Calculated properties

When Sc3In2N5 (I4/mmm) is calculated with PBE (remark: doubtful), the average high-frequency dielectric constant is 10.25 and the static refractive index n(0) averaged over directions is 3.202.
When alpha-LiIO$_{3}$ is calculated with PBE+D2, the average high-frequency dielectric constant is 3.625, the static refractive index n(0) averaged over directions is 1.904 and the signed birefringence (n$_{ε}$ − n$_{ω}$) is -0.141. Measurements on it find an electronic permittivity of 3.06 (along c, measured optical dielectric tensor), a refractive index of 1.86 (single crystal) and a size of the birefringence of 0.1406 (α, single crystal, at 1060 nm).